Computed values

* GeSi2 [P-1]: PET-OMat-S (machine-learned potential) mean atomic volume 21 A^3/atom
* ordered Mg0.25Cd0.75O [P-43m]: DFT-PBEsol formation energy referenced to the F-43m phases of CdO and MgO 0.190 meV/atom
* alpha-GeSe [Pnma], 2D form, thickness of 2 layers: optB88-vdW (remark: doubtful) cleavage energy E_cl 0.5 J m-2
* Au, (001)-oriented film, approximately 10 Å thick, with Fe on the outermost Au sites: RPBE density of states within about 0.2 eV of the Fermi energy 1.125 states/eV per atom, DOS spin polarization near E_F -72.59 %, highest spin moment of any atom 3.095 Bohr magnetons
* ordered Zr0.5Ti0.5O2 (100) [I-4m2], film 7.8 angstroms in thickness: BLYP calculated E_g (direct) 3.269 eV [observed: bulk Zr0.5Ti0.5O2 (alloy, Pbcn): band gap 3.65 eV (diffuse reflectance at room temperature)]
* InGa2P2Sb [P3m1], lead incorporated on the indium sublattice (Pb_In), 1 out of 4: DFT-PBE (remark: doubtful) density of states within about 0.4 eV of the Fermi energy 0.187 states/eV per atom
* ordered NiGe0.5Si0.5 (010) [Pmc21], film 17.2 angstroms in thickness: DFT-PBEsol workfunction 4.4 eV
* As2Se3 [C2/m], 2D form, 1L nanosheet: PBE+D3(BJ) EA 4.3 eV